Formula & Space group & System & measured & Method & Computed band-gap energy [eV] \\
\hline
Sc6N5 & C2/m & - & - & LDA (VWN) & 0.00 \\
Au$_4$Ag$_3$Sn$_2$ & C2/m, #12 & (100) face, 8.7 Å thick film & - & DFT-LDA & 0.00 \\
Y2PtTe & R-3m & (11-20) surface, 6.1 Å film & - & DFT (PBEsol) & 0.00 \\
Fr$_2$AgAuCl$_6$ & I4/mmm, #139 & (100) face, 10.9 Å thick film & - & HISS & 2.69 \\
Rh$_5$Ni$_4$ & I4/mmm, #139 & (101) face, 9.9 Å thick film & - & HSE06 hybrid DFT & 0.00 \\
Nb3W2Mo3 & P-1 & - & - & HISS & 0.00 \\
Sc$_2$GaSn$_3$ & - & (001)-oriented film, about 8 Å thick, orientation given in the ordered crystal's axes, with germanium in place of the outermost tin & - & DFT-LDA & 0.00 \\
Li$_5$CuO$_4$ & C2/m, #12 & - & - & HSEsol & 2.70 \\
CaYS2 & C2/m & - & - & HSE06 hybrid DFT & 0.00 \\
NbSn$_2$Te$_4$Se$_2$ & C2/m, #12 & - & - & r2SCAN meta-GGA & 0.00 \\
CaFe$_2$Si$_2$ & I4/mmm, #139 & (101) face, 3.6 Å thick film & - & r2SCAN meta-GGA & 0.00 \\
iron sesquisulfide & R$\bar{3}$c, #167 & - & - & DFT (PBEsol) & 0.00 \\
SnGe3 & Imm2 & (110) surface, 11.9 Å film, hydrogen-capped & - & HSE03+SOC & 0.87 \\
ordered PbS$_{0.75}$Se$_{0.25}$ & P2$_1$/m, #11 & (100) face, 7.9 Å thick film & - & HSE06 hybrid DFT & 1.83 \\
In3AsS3 & Cm & (010) surface, 8.1 Å film & - & HSE06 hybrid DFT & 2.36 \\
cadmium dichloride & R$\bar{3}$m, #166 & isolated sheet, 5L & bulk CdCl2 (R-3m): band gap 6.4 eV (single crystal, near-normal-incidence reflectance) & rev-vdW-DF2 & 3.40 \\
KN3 & R-3m & (11-20) surface, 10.3 Å film & - & N12-SX & 4.48 \\
SrW$_2$O$_6$ & C2/m, #12 & - & - & v2-sregTM & 1.49 \\
Na$_7$Ag$_5$Sb$_4$O$_{16}$ & P2, #3 & - & - & HISS & 2.71 \\
ordered Mg$_{0.2}$Cd$_{0.8}$S$_{0.6}$Te$_{0.4}$ & I$\bar{4}$m2, #119 & (100) face, 8.6 Å thick film & - & HSE12s & 2.12 \\
Sc$_5$Co$_4$Ga & P4/mmm, #123 & - & - & HSE06 hybrid DFT & 0.00 \\
VTa2NbC4 & R-3m & - & - & HSE12 & 0.00 \\
ordered Mg$_{0.2}$Zn$_{0.8}$S$_{0.6}$Se$_{0.4}$ & I$\bar{4}$m2, #119 & - & - & HSE06 hybrid DFT & 3.07 \\
ordered AlP$_{0.2}$As$_{0.2}$Sb$_{0.6}$ & R3m, #160 & (11$\bar{2}$0) face, 8.4 Å thick film & - & r2SCAN meta-GGA & 1.19 \\